First-principles data

tetragonal MnLa3N5 (I4/mcm) was studied in r2SCAN, where its electric field gradient Vzz at Mn equals 1.02 ×10²¹ V/m², its Mn-site field-gradient asymmetry parameter equals 0.00, its absolute value of the nuclear quadrupole coupling constant of manganese equals 8.14 MHz and its Mn NQR frequency ν_NQR (highest line) equals 2.44 MHz.
Within r2SCAN, monoclinic Ga3CoHf2 (Cm) is found to have a net magnetic moment μ of 0.00 μB per atom.
tetragonal InNi6Ta (P4/mmm) was studied in r2SCAN, where its Ta 5d partial density of states at the Fermi level per eV per Ta atom equals 0.088, its Ni 3d partial density of states at the Fermi level per eV per Ni atom equals 0.10, its In 5s partial density of states at the Fermi level per eV per In atom equals 0.022 and its In 5p partial density of states at the Fermi level per eV per In atom equals 0.18.
Within r2SCAN, tetragonal ZnMg2AsN (P4/mmm) is found to have an energy separation ΔE to the next valence band of 0.10 eV.
monoclinic MnCa3Br2Cl6 (C2/m) was studied in r²SCAN+U+rVV10, where its Nv at room temperature equals 6.9e+20 cm⁻³, its energy separation to the next valence band of the same spin equals 0.14 eV and its energy separation between the spin-up and spin-down valence-band maxima equals 0.47 eV.
Within r²SCAN+U, cubic Zr3NpBa4O12 (Im-3m) is found to have a minimum zirconium–oxygen bond distance d_min of 2.06 Å, a minimum neptunium–oxygen bond distance d_min of 2.20 Å and a minimum barium–oxygen bond distance d_min of 3.02 Å.
Within r²SCAN+U, BiCoIrO6 (P42nm) is found to have an elastic modulus c11 of 196 GPa, an elastic modulus c12 of 142 GPa, an elastic modulus c13 of 123 GPa, an elastic modulus c33 of 375 GPa, an elastic modulus c44 of 77.9 GPa and an elastic modulus c66 of 150 GPa.
Within r2SCAN, orthorhombic PtBaP2O7 (Pnma) is found to have a minimum phosphorus–oxygen bond distance d_min of 1.48 Å, a minimum platinum–oxygen bond distance d_min of 2.03 Å and a minimum barium–oxygen bond distance d_min of 2.61 Å.
monoclinic NpMnPb2O6 (P2_1/c) was studied in r²SCAN+U, where its E_f equals -2.14 eV/atom.
Within r²SCAN+U, cubic Rh4Cu3LaO12 (Im-3) is found to have a reflectance at a wavelength of 450 nm of 38 %, a reflectance at a wavelength of 550 nm of 38 %, a reflectance at a wavelength of 633 nm of 36 % and a reflectance at a wavelength of 650 nm of 36 %.
Within r2SCAN, tetragonal Ni4ScSi2 (P4_2/mnm) is found to have a calculated energy band gap of 0.00 eV.
rhombohedral Al4Cu2NiLa (R-3m) was studied in r2SCAN, where its average partial charge on lanthanum by Bader partitioning equals 1.28 e, its average partial charge on nickel by Bader partitioning equals -2.13 e, its average partial charge on copper by Bader partitioning equals -1.69 e and its average partial charge on aluminum by Bader partitioning equals 1.06 e.
Within r2SCAN, Ti3TaW (C2/m) is found to have a Bader volume averaged over Ti sites of 12.2 Å3, a Bader volume averaged over Ta sites of 22.7 Å3 and a Bader volume averaged over W sites of 25.5 Å3.
orthorhombic Cu6Mg6La (Immm) was studied in r2SCAN, where its La 5d PDOS per atom integrated over occupied states equals 3.2, its occupied La 5d band center relative to the Fermi level equals -1.75 eV, its La 4f PDOS per atom integrated over occupied states equals 0.1, its occupied La 4f band center relative to the Fermi level equals -1.70 eV, its Cu 3d PDOS per atom integrated over occupied states equals 9.8 and its occupied Cu 3d band center relative to the Fermi level equals -3.01 eV.
Within r²SCAN+rVV10, formic acid (CH2O2) is found to have a cell volume per atom of 9.1 Å³ per atom.
trigonal AgLaCaF6 (P3) was studied in r2SCAN, where its electric field gradient Vzz at Ag equals 8.71 ×10²¹ V/m², its Ag-site field-gradient asymmetry parameter equals 0.00, its electric field gradient Vzz at Ca equals -1.42 ×10²¹ V/m², its Ca-site field-gradient asymmetry parameter equals 0.00, its absolute value of the nuclear quadrupole coupling constant of calcium equals 1.40 MHz and its Ca NQR frequency ν_NQR (highest line) equals 0.300 MHz.
Within r2SCAN, tetragonal AlRh4Fe2Mg (P4/mmm) is found to have a modulus of rigidity (G) of 109 GPa, a modulus of elasticity in tension of 275 GPa, a negative ratio of transverse to axial strain of 0.27, a ρ_calc of 8.79 g/cc, a bulk modulus B of 195 GPa and a universal anisotropy index (5G_V/GR + KV/KR − 6) of 0.07.
monoclinic IrSc2Si3 (Cm) was studied in r2SCAN, where its calculated energy band gap equals 0.00 eV.
Ba8NSe3S3 (R-3m) was studied in r²SCAN+rVV10, where its cell volume per atom equals 35.4 Å³ per atom.
HfTaMo (Amm2) was studied in r2SCAN, where its Hf 5d PDOS per atom integrated over occupied states equals 2.9, its occupied Hf 5d band center relative to the Fermi level equals -1.40 eV, its Ta 5d PDOS per atom integrated over occupied states equals 4.0, its occupied Ta 5d band center relative to the Fermi level equals -1.75 eV, its Mo 4d PDOS per atom integrated over occupied states equals 5.3 and its occupied Mo 4d band center relative to the Fermi level equals -2.01 eV.
monoclinic Sn2AgNa3O6 (C2/m) was studied in r2SCAN, where its minimum tin–oxygen bond distance d_min equals 2.10 Å, its minimum sodium–oxygen bond distance d_min equals 2.25 Å and its minimum silver–oxygen bond distance d_min equals 2.45 Å.
hexagonal Sn3Ag2Ba (P6/mmm) was studied in r2SCAN, where its cell volume per atom equals 27.0 Å³ per atom.
Within r2SCAN, Ru3GaAl2 (Cmmm) is found to have a calculated energy band gap of 0.00 eV.
K4Np3PuS8 (R-3m) was studied in r²SCAN+rVV10, where its Pu 5f PDOS per atom integrated over occupied states equals 5.3, its centre of gravity of the occupied Pu 5f states with respect to the top of the valence band equals -1.04 eV, its S 3p PDOS per atom integrated over occupied states equals 4.8 and its centre of gravity of the occupied S 3p states with respect to the top of the valence band equals -3.35 eV.
Rh4Zn2InSn (P4/mmm) was studied in r2SCAN, where its minimum rhodium–tin bond distance d_min equals 2.67 Å, its minimum rhodium–zinc bond distance d_min equals 2.67 Å and its minimum rhodium–indium bond distance d_min equals 2.70 Å.
hexagonal AlPdLu (P-62m) was studied in r2SCAN, where its elastic modulus c11 equals 147 GPa, its elastic modulus c12 equals 77.0 GPa, its elastic modulus c13 equals 107 GPa, its elastic modulus c33 equals 120 GPa and its elastic modulus c44 equals 58.0 GPa.
Tl2BiU3O12 (R-3m) was studied in r2SCAN, where its effective mass of holes in the a–b plane equals 26 m_0 and its hole effective mass along c equals 6.4 m_0.
MnCo3 (P-6m2) was studied in r2SCAN, where its interband imaginary permittivity ε″ at 3 eV equals 16 and its interband imaginary permittivity ε″ at 5 eV equals 5.9.
Within r2SCAN, monoclinic AuCu5 (Cm) is found to have an interband imaginary permittivity ε″ at 3 eV of 7.6 and an interband imaginary permittivity ε″ at 5 eV of 5.5.
Within HSE06, monoclinic CrCa2N3 (C2/c) is found to have a calculated minimum direct band gap of 1.45 eV.
Ti2O3 (Cc) was studied in r²SCAN+U, where its cell volume per atom equals 11.4 Å³ per atom. In the lab, Ti2O3 (R-3c) shows a volume of 10.44 Å³/atom (diffraction).
Within r2SCAN, RuGe (Pnma) is found to have a Ru 4d PDOS per atom integrated over occupied states of 7.4, an occupied Ru 4d band center relative to the Fermi level of -2.37 eV, a Ge 4s PDOS per atom integrated over occupied states of 1.3, an occupied Ge 4s band center relative to the Fermi level of -9.02 eV, a Ge 4p PDOS per atom integrated over occupied states of 2.6 and an occupied Ge 4p band center relative to the Fermi level of -3.71 eV.